First-principles data

compound  symmetry  case  observed  functional  remark  result
Cr2OSeBr2  Pmm2, no. 25  -  -  rev-vdW-DF2  -  volume 20.6 Å³/atom
InSc2N3  P-3m1, no. 164  -  -  LAK  doubtful: it includes the strain energy of another functional's geometry  energy relative to the C2/m order with 50% unlike pairs -10.08 meV/atom
CuLiCl2  R-3m, no. 166  under 9 GPa  -  DFT (PBE)  -  hole mass (harmonic mean over directions) 1.433 m_e
AlCsSeTe  Fmmm, no. 69  -  -  DFT (PBEsol)  -  calculated smallest direct gap 2.284 eV
Al4PAs3  Amm2  +2.25% biaxial strain in the (001) plane, other dimensions held  -  DFT-LDA  -  calculated band gap 1.35 eV
spinel tin(IV) nitride  -  -  -  DFT (PBEsol)  -  energy of formation 0.05 eV/atom
lead diiodide  -  two-dimensional crystal  -  HSE06 hybrid DFT  -  ionization energy 7.06 eV
PtVSe4  P2/m, no. 10  -  -  DFT-LDA  -  density of states within about 0.2 eV of the Fermi level 0.522 states/eV per atom; spin polarisation near the Fermi level 61.97 %; largest spin moment on one atom 1.174 μB
SbGe2BiSe5  P3m1, no. 156  -  -  DFT (PBE)  -  density of states within about 0.2 eV of the Fermi level 0.123 states/eV per atom
Cd4SeTe3  P3m1  -1% biaxial strain in the (0001) plane  -  bond-order (force field)  -  volume 31.9 Å³/atom
wurtzite CdO  P63mc  +3% biaxial strain in the (11-20) plane  unstrained CdO (rocksalt, Fm-3m): highest zone-centre phonon 262 cm⁻¹ (infrared measurements)  DFT (PBEsol)  without LO-TO splitting  top optical phonon 439 cm-1
Sn2ZrHfS8  C2/m, no. 12  uniaxially strained by +1% along [010]  -  DFT (PBE)  -  volume 24.4 Å³/atom
ordered HgS0.25Se0.75  Cm, no. 8  -  -  MACE-MPA-0 (machine-learned potential)  -  lowest optical phonon at the zone centre (negative if imaginary) 19.26 cm⁻¹
Ta2CN  Imm2, no. 44  ordered, space group Imm2, 75% unlike pairs  -  DFT (PBEsol)  -  volume 10.9 Å³/atom
ZnPtTi2  P4mm, no. 99  -  -  DFT (PBE)  -  energy of formation -0.54 eV/atom
NbVO4  Cmmm, no. 65  -  -  DFT (PBEsol)  -  density 5.347 g/cm³; mean distance to the nearest neighbour 1.969 Å; lattice constant a 6.568 Å; lattice constant b 6.662 Å; lattice constant c 2.950 Å; shortest distance from V to another atom 1.959 Å
MnCdS2  P3m1, no. 156  -  -  DFT (PBEsol)  not the ground state  density 4.188 g/cm³; mean distance to the nearest neighbour 2.419 Å; lattice constant a 4.031 Å; lattice constant c 6.524 Å; mean distance from the Mn site to its 4 nearest neighbours 2.412 Å
tetragonal lead titanium oxide  -  -  -  DFT (PBE)  -  calculated smallest direct gap 2.247 eV
AgGdS2  R3m, no. 160  under biaxial strain of -3.6% in the (0001) plane  -  LAK  -  net moment 1.75 μB/atom
CdY2Se4  P3m1, no. 156  ordered, space group P3m1, 75% unlike pairs  -  DFT (PBEsol)  -  energy relative to the P-6m2 order 39.64 meV/atom
AlInY3N5  Cm, no. 8  -  -  DFT (PBE)  -  mean electron mass 0.30 m_e
α′-Ag3In  Pm-3m  +2% uniaxial strain along [001]  unstrained Ag3In (Pm-3m): volume 17.79 Å³/atom (diffraction)  MACE-MPA-0 (machine-learned potential)  -  volume 19.1 Å³/atom
BiAlO4  P3_221, no. 154  -  -  DFT (PBEsol)  -  density 5.415 g/cm³; mean distance to the nearest neighbour 1.808 Å; lattice constant a 5.129 Å; lattice constant c 12.11 Å; mean distance from the Bi site to its 4 nearest neighbours 2.004 Å
AlGaB2N4  Pmm2, no. 25  -  -  rVV10  -  lattice constant a 2.797 Å; lattice constant b 6.368 Å; lattice constant c 5.059 Å; density 3.213 g/cm³; mean distance to the nearest neighbour 1.547 Å
2H-copper(I) aluminate  P6_3/mmc, no. 194  under biaxial strain of -1.2% in the (0001) plane  -  r2SCAN meta-GGA  -  calculated band gap 2.26 eV
InCo22B6  Fm-3m, no. 225  -  -  DFT (PBE)  -  energy of formation -0.10 eV/atom
ordered Sn0.5Ge2.5N4  Pm, no. 6  under biaxial strain of -2.4% in the (001) plane  -  PET-MAD-S 1.6 (machine-learned potential)  -  energy relative to the unstrained cell 13.66 meV/atom; mean in-plane stress, positive in tension -7.256 GPa
TaTiSr2O6  P4/mmm, no. 123  -  -  DFT (PBEsol)  doubtful: it includes the strain energy of another functional's geometry  energy of formation -3.31 eV/atom
NiMnFe2  R-3m, no. 166  -  -  vdW-DF-cx  doubtful  net moment 0.55 μB/atom
Ti2BiKO6  Amm2, no. 38  -  -  DFT (PBEsol)  doubtful  mean electron mass 1.38 m_e
NbIr2RuO8  Cmm2, no. 35  -  -  DFT (PBEsol)  -  longest distance from Ir to its first shell of neighbours 2.068 Å
wurtzite boron monophosphide  P6_3mc, no. 186  under biaxial strain of +2% in the (0001) plane  unstrained BP (cubic, F-43m): density 2.97 g/cm³ (theoretical density)  DFT (PBE)  -  lattice constant a 3.262 Å; lattice constant c 5.294 Å; density 2.844 g/cm³; mean distance to the nearest neighbour 1.990 Å; shortest distance from P to its first shell of neighbours 1.990 Å; longest distance from P to its first shell of neighbours 1.995 Å